tetragonal iridium oxide (IrO2) [P4_2/mnm], (110) biaxial strain, ε = +1% by SCAN → calculated band gap 0.0 eV [lab value: unstrained IrO2 (rutile, P42/mnm): band gap 0 eV (metallic, no gap)]
monoclinic Pt3Cd3Sn2 [Pm], (001) biaxial strain, ε = -1% by PBEsol → calculated band gap 0.0 eV
half-Heusler ScNiBi [F-43m] by HSE06 → calculated band gap 0.3 eV
CdSnSe2 [P-6m2], on the lattice of CdSnS2 by HSE06 → calculated band gap 0.0 eV
monoclinic ordered Hf0.125Ti0.875Si [Pm], under uniaxial strain of -2.4% in the [100] direction by PBEsol → calculated band gap 0.0 eV
tetragonal NiGa4 [I4/mmm] by WC → calculated band gap 0.0 eV
trigonal ordered In0.5Ga0.5P [P3m1], (0001) biaxial strain, ε = -3% by GW (G0W0 from PBE) → calculated band gap 1.5 eV [lab value: unstrained In0.5Ga0.5P (phase not stated): band gap 1.8 eV]
tetragonal PdPt4Ni3 [P4mm] by r²SCAN → calculated band gap 0.0 eV
cubic zirconium dioxide [Fm-3m] by GW (G0W0 from LDA) → calculated band gap 5.0 eV [lab value: band gap 5.8 eV (cubic fluorite, indirect)]
trigonal ordered MgS0.5Te0.5 [P3m1] by r²SCAN → calculated band gap 2.1 eV
rock-salt SrSe [Fm-3m], at 4 GPa by PBE → calculated band gap 2.1 eV [lab value: SrSe (Fm-3m) at ambient pressure: band gap 3.81 eV (single crystal, optical spectra)]
monoclinic Mg4TeSeS2 [Cm] by r²SCAN → calculated band gap 2.6 eV
orthorhombic ZrSi3O8 [Fmm2], under uniaxial strain of -1% in the [001] direction by HSE06@PBE → calculated band gap 6.5 eV
low cristobalite (silica) by HSE03 → calculated band gap 7.1 eV [lab value: SiO2 (phase not stated): band gap 9.0 eV (indirect)]
tetragonal ordered ZnSe0.8Te0.2 [I-4m2], shear strain of +3% between the [110] and [001] directions by PBEsol → calculated band gap 0.9 eV
orthorhombic LiBiI4 [Imma], (001) biaxial strain, ε = -0.5% by PW91 → calculated band gap 1.7 eV
tetragonal SrAl2HfO6 [P4/mmm], under an applied pressure of 3 GPa by optB88-vdW → calculated band gap 2.1 eV
rhombohedral Mg2GeZn2O5 [R3m] by PBE → calculated band gap 0.7 eV
alpha-sodium disulfide, under an applied pressure of 1 GPa by HSE06@PBE → calculated band gap 1.9 eV
monoclinic ordered W0.25Mo0.75 [P2/m], (001) biaxial strain, ε = +1.5% by PW91 → calculated band gap 0.0 eV
tetragonal Zr2GeSiO8 [I-4] by HSE06@PBE → calculated band gap 6.2 eV
orthorhombic PtCo3Ge2Si2 [Amm2] by PBEsol → calculated band gap 0.0 eV
WMo3S6Se2 [Pm], +1% uniaxial strain along [010], other dimensions held by GLLB-SC → calculated band gap 1.2 eV
CuPt-ordered InAlP2 [R3m] by HSE06@PBE → calculated band gap 2.0 eV [lab value: Al0.5In0.5P (alloy, F-43m): smallest direct gap 2.61 eV (film, 6e+17 carriers per cm³, p-type cladding layer in laser structure, photoreflectance)]
β-silicon nitride, under an applied pressure of 6 GPa by r2SCAN0 → calculated band gap 7.0 eV [lab value: Si3N4 (amorphous) at ambient pressure: band gap 5.0 eV (approximate value)]
CuAu-ordered AlGaN2 [P-4m2] by PBE → calculated band gap 2.7 eV
Ti5RuAlC3 [R3m] by LDA → calculated band gap 0.0 eV
orthorhombic Ir2NiRuAl4 [Cmmm] by LDA → calculated band gap 0.0 eV
MoSi2-type Hf2Cu [I4/mmm], +2.4% uniaxial strain along [001] by r²SCAN → calculated band gap 0.0 eV
tetragonal NaGaSe2 [I4/mcm] by LDA → calculated band gap 1.5 eV
tetragonal Mg2CdZnO4 [P4/mmm], (001) biaxial strain, ε = -3% by HSE06 → calculated band gap 1.7 eV
tetragonal ordered Sc0.5Al0.5N [P4/mmm], (100) biaxial strain, ε = +1.2% by GW (G0W0 from LDA) → calculated band gap 1.7 eV